Simulation summary

Task: estimate the DFT-PBEsol result for ScGaAlN3 (P3m1) (remark: without LO-TO splitting).
Answer: highest optical phonon frequency at Γ 731 1/cm

Q: What does MACE-MPA-0 (machine-learned potential) give for monoclinic lutetium tantalate (P21) (remark: without LO-TO splitting)?
A: The highest optical phonon frequency at Γ is 776 1/cm.

Q: What does PET-OMat-S (machine-learned potential) give for Li2Ag (P6/mmm) (on the lattice of Li2Pd) (remark: without LO-TO splitting)?
A: The highest optical phonon frequency at Γ is 477 1/cm.

Q: What does CHGNet 0.3.0 (machine-learned potential) give for cubic GaAl3N4 (P-43m) (under +3.6% shear between [001] and [110]) (remark: without LO-TO splitting)?
A: The highest optical phonon frequency at Γ is 651 1/cm.

Task: estimate the revPBE+D3(BJ) result for α-gallium(III) nitride ((0001) plane strained biaxially by +2%) (remark: without LO-TO splitting).
Answer: highest optical phonon frequency at Γ 665 1/cm
In experiments on unstrained GaN (P63mc), the highest zone-centre phonon is 692 cm⁻¹ (300 K, inelastic x-ray scattering).

Q: What does DFT (LDA) give for rhombohedral Hg2AsBr (R3m) (remark: without LO-TO splitting)?
A: The highest optical phonon frequency at Γ is 199 1/cm.

Task: estimate the PET-OMat-S (machine-learned potential) result for rhombohedral Ga8P5As2Sb (R3m) (remark: without LO-TO splitting).
Answer: highest optical phonon frequency at Γ 361 1/cm

Task: estimate the PBEsol+U result for B2 titanium aluminide (Pm-3m) (remark: without LO-TO splitting).
Answer: highest optical phonon frequency at Γ 323 1/cm

Q: What does r2SCAN+D3(BJ) give for orthorhombic aluminum thiophosphate (I222) ((001) plane strained biaxially by +1.6%) (remark: without LO-TO splitting)?
A: The highest optical phonon frequency at Γ is 584 1/cm.

Task: estimate the PET-OMAD-S (machine-learned potential) result for CaAu2In (Fm-3m) (remark: without LO-TO splitting).
Answer: highest optical phonon frequency at Γ 204 1/cm

Task: estimate the DFT-PBEsol result for Sr2BiTaO6 (R-3) (+3% biaxial strain in the (0001) plane) (remark: without LO-TO splitting).
Answer: highest optical phonon frequency at Γ 719 1/cm

Q: What does DFT-PBEsol give for cubic rubidium sulphide (remark: without LO-TO splitting)?
A: The highest optical phonon frequency at Γ is 145 1/cm.

Task: estimate the PET-OMat-S (machine-learned potential) result for fluorite titania (Fm-3m) (remark: without LO-TO splitting).
Answer: highest optical phonon frequency at Γ 549 1/cm
In the lab, TiO2 (rutile, P42/mnm) shows a highest zone-centre phonon of 826 cm⁻¹ (Raman-active B2g mode).

Q: What does PET-MAD-S 1.6+D3(BJ) (machine-learned potential) give for a sheet of PtS2 (remark: without LO-TO splitting)?
A: The highest optical phonon frequency at Γ is 322 1/cm.

Task: estimate the DFT-PBE result for a sheet of In2SeS (remark: without LO-TO splitting).
Answer: highest optical phonon frequency at Γ 260 1/cm

Task: estimate the DFT (LDA) result for Sn2PbSi5 (P-42m) (remark: without LO-TO splitting).
Answer: highest optical phonon frequency at Γ 433 1/cm

Q: What does PBE+D4 give for trigonal In2AlPSb2 (P3m1) (remark: without LO-TO splitting)?
A: The highest optical phonon frequency at Γ is 414 1/cm.

Q: What does MACE-MPA-0+D3(BJ) (machine-learned potential) give for anatase HfO2 (I41/amd) (+1% biaxial strain in the (001) plane, other dimensions held) (remark: without LO-TO splitting)?
A: The highest optical phonon frequency at Γ is 553 1/cm.
When unstrained HfO2 (P21/c) is measured, the highest zone-centre phonon is 773 cm⁻¹ (Raman scattering).

Task: estimate the rigid-ion Morse (force field) result for tetragonal Mg3ZnO4 (P4/mmm) (under 5 GPa) (remark: without LO-TO splitting).
Answer: highest optical phonon frequency at Γ 687 1/cm

Q: What does DFT-PBEsol give for β-magnesium arsenide (P-3m1) (remark: without LO-TO splitting)?
A: The highest optical phonon frequency at Γ is 284 1/cm.

Q: What does MACE-MPA-0 (machine-learned potential) give for cubic yttrium orthoaluminate (Pm-3m) (in the unit cell of LaAlO3) (remark: without LO-TO splitting)?
A: The highest optical phonon frequency at Γ is 635 1/cm.

Task: estimate the DFT-PBEsol result for monoclinic CdSbS2Br (C2/m) (remark: without LO-TO splitting).
Answer: highest optical phonon frequency at Γ 309 1/cm

Q: What does SevenNet-0 (machine-learned potential) give for CdZn4O5 (I-4m2) (remark: without LO-TO splitting)?
A: The highest optical phonon frequency at Γ is 502 1/cm.

Q: What does SevenNet-l3i5 (machine-learned potential) give for Li2TaNbSe6 (R-3) (remark: without LO-TO splitting)?
A: The highest optical phonon frequency at Γ is 295 1/cm.